SevenNet-0+D3(BJ) (machine-learned potential) predicts that hexagonal Ga₄Se₃S [P6₃mc] has a ΔE_f of -0.6 eV per atom. LDA predicts that AgSbSn2 [P4/mmm] has a ΔE_f of 0.1 eV per atom. PET-MAD-S 1.6 (machine-learned potential) predicts that tetragonal SnPb₂GeAs₄ [I4̄] has a V/N of 29 Å^3/atom. r²SCAN gives rhombohedral KNO₃ [R32] a ΔE_f of -1.0 eV per atom. Measurements on KNO3 (α, orthorhombic, G0_2, Pnma) find a formation enthalpy of -494.63 kJ/mol, or -1.0253 eV/atom (298 K). r²SCAN gives orthorhombic Hf₂PbSrO₆ [Imm2] an average electron effective mass of 0.49 m_e. PBEsol gives monoclinic BiLaNa₂Se₄ [P2/m] a ΔE_f of -1.2 eV per atom. LDA predicts that orthorhombic RbO₂Cl [Cmcm] (+1% biaxial strain in the (001) plane) (remark: without LO-TO splitting) has a highest optical phonon frequency at Γ of 809 cm-1. HSE06 predicts that InAsO4 [I-4] (on the lattice of InPO4) has a nearest-neighbor distance averaged over all atoms of 1.743 Å and an avg. NN distance at the As site (4 neighbors) of 1.685 Å. r²SCAN gives trigonal PtTe₂ [P3̄m1] (-0.8% biaxial strain in the (0001) plane) a V/N of 26 Å^3/atom. As measured, unstrained PtTe2 (P-3m1) has a volume of 24.43 Å³/atom (diffraction). r²SCAN gives ferroelectric LiNbO3 [R3c] (+1.2% shear strain between [0001] and [1-100]) a total (electronic + ionic) dielectric constant of 34. When unstrained LiNbO3 (R3c) is measured, the static permittivity is 28 (single crystal, along polar axis). LDA predicts that rhombohedral NbBiSr₂O₆ [R3̄] has a theoretical lowest direct bandgap of 1.933 eV. PET-OMat-S (machine-learned potential) gives V6RhSi [Pm-3] a G_H of 90.74 GPa, a modulus of elasticity (Hill average) of 236.0 GPa, a second-order elastic constant C11 of 354.3 GPa, a second-order elastic constant C12 of 118.4 GPa, a second-order elastic constant C44 of 76.06 GPa and a Hill-averaged Poisson ratio of 0.300. HSE06 predicts that monoclinic Sn₄AsI₃Br₂ [C2/m] has a maximum phonon frequency at Γ (simulation cell) of 162.3 cm-1 and an energy relative to the composition-weighted average of Sn₄AsI₅ and Sn₄AsBr₅ in their C2/m forms of 0.417 meV/atom. SOGGA predicts that rhombohedral GaIn₃LuN₅ [R3m] (remark: doubtful: the gap is so narrow that the bands may be inverted) has an average electron effective mass of 0.06 m_e. PBEsol gives tetragonal GaHf₂Ti [P4/mmm] a second-order elastic constant C33 of 179.7 GPa, a second-order elastic constant C44 of 91.88 GPa, an orientationally averaged unscreened plasma frequency of 3.786 eV, an ω_p (basal plane) of 3.825 eV, a bare c-axis plasma frequency ω_p,c of 3.707 eV and a direction-averaged ρλ of 12.73 10⁻¹⁶ Ω m². TM predicts that CuAl4GaO8 [R3m] has a ΔE_f of -2.5 eV per atom. PBEsol+DMFT predicts that tetragonal InAuNi₂ [P4/mmm] has a highest long-lived on-site d-electron moment in the paramagnetic (PM) phase of 0.089 Bohr magnetons, a largest instantaneous d-electron local moment of 0.977 Bohr magnetons and a quasiparticle mass enhancement 1/Z of 1.482. HSE06 gives tetragonal RuSc₄Mg₃ [P4/mmm] a theoretical E_gap of 0.0 eV. PET-OMat-S (machine-learned potential) predicts that tetragonal Sn₂Co₂LaB [P4/mmm] (on the lattice of LaCo2Ga2B) has a lowest q = 0 optical phonon frequency ν_opt (minus sign if imaginary) of 50.57 cm-1. r²SCAN+rVV10 gives PdGeS4 [C2/m] a V/N of 19 Å^3/atom. PET-OMAD-S (machine-learned potential) predicts that rhombohedral Zn₄CdSe₅ [R3m] has a V/N of 23 Å^3/atom. PET-OMAD-S (machine-learned potential) predicts that cubic GeSi₇C₈ [F4̄3m] has a V/N of 11 Å^3/atom. LDA gives RuNi2Ge4 [R-3m] a V/N of 15 Å^3/atom. MS2 predicts that orthorhombic Ga₃Ir₃TiHf₂Mg₃ [Imm2] (+3.6% biaxial strain in the (001) plane, other dimensions held) has a theoretical E_gap of 0.9 eV. r²SCAN+rVV10 gives trigonal Ga₃InPSb₃ [P3m1] a density of electronic states g(E) within roughly 0.2 eV on either side of the Fermi level of 0.064 states/eV per atom. LDA gives A15 IrMo₃ a V/N of 15 Å^3/atom. PET-OMAD-S (machine-learned potential) gives cubic RuZrLiP [F4̄3m] a lowest q = 0 optical phonon frequency ν_opt (minus sign if imaginary) of 189.8 cm-1, a mean κ_lat (T = 300 K) of 4.630 W/(m·K) and a direction-averaged lattice contribution to the thermal conductivity at 300 K with every element isotopically pure of 4.699 W/(m·K). PBEsol predicts that LaIrAl6 [P4/mmm] has a ρ(300 K) of 18 micro-ohm cm. HSE06 gives orthorhombic AuRb₂Br₃Cl [Amm2] a theoretical E_gap of 0.0 eV. WC gives Al4PtNi [P2/m] a density of electronic states g(E) within roughly 0.4 eV on either side of the Fermi level of 0.352 states/eV per atom. HSE06 predicts that orthorhombic BiLi₂Rb₄Sb [Amm2] (+1.5% uniaxial strain along [001]) (remark: without LO-TO splitting) has a highest optical phonon frequency at Γ of 419 cm-1. PBEsol predicts that rhombohedral Hg₂Mg₃O₅ [R3̄m] has a ΔE_f of -1.7 eV per atom.